[r2SCAN+U+rVV10] Ti2Cs3Cl9 [P63/mmc]: largest spin moment within a sphere = 0.80 μB, mean spin splitting in the top 1 eV of filled states = 0.000 eV, mean spin splitting in the bottom 1 eV of empty states = 0.00 eV, best other order less best altermagnet = 0.1 meV per magnetic atom
[r2SCAN] V4CrAl3 [Pmmn]: largest spin moment within a sphere = 2.64 μB
[r2SCAN+U] Ta2Mn4O9 [P-3c1]: largest spin moment within a sphere = 4.22 μB, best other order less best altermagnet = -3.6 meV per magnetic atom [experiment: ordered moment 4.8 μB (trigonal corundum-derived, for Mn, 1 K, powder neutron diffraction)]
[r2SCAN+U] Ni2ZnRb3F9 [P-3m1]: largest spin moment within a sphere = 1.75 μB
[r2SCAN+rVV10] C8H12MnN2O4S [Pmc21]: largest spin moment within a sphere = 4.19 μB, best other order less best altermagnet = -0.8 meV per magnetic atom
[r2SCAN+rVV10] C16H12MnN8 [C2/c]: largest spin moment within a sphere = 4.18 μB, mean spin splitting in the top 1 eV of filled states = 0.004 eV, mean spin splitting in the bottom 1 eV of empty states = 0.014 eV, best other order less best altermagnet = 0.0 meV per magnetic atom
[r2SCAN] Ga3Co5Mn2 [R-3m]: largest spin moment within a sphere = 3.17 μB
[r2SCAN] Ir12Fe3Mo [P4/mmm]: largest spin moment within a sphere = 3.30 μB
[r2SCAN] CrAs [P63/mmc]: largest spin moment within a sphere = 2.83 μB, mean spin splitting in the top 1 eV of filled states = 0.318 eV, mean spin splitting in the bottom 1 eV of empty states = 0.23 eV, largest spin polarisation of a current = 0.0 %, best other order less best altermagnet = 12 meV per magnetic atom [experiment: CrAs (MnP type, Pnma): ordered moment 1.67 μB (for Cr, double-helix order)]
[r2SCAN] Fe2TaSc [P4/mmm]: largest spin moment within a sphere = 0.81 μB
[r2SCAN] Hf3CrAl3Ge2 [P-62m]: largest spin moment within a sphere = 2.07 μB
[r2SCAN] MnV2Se4 [C2/m]: largest spin moment within a sphere = 4.28 μB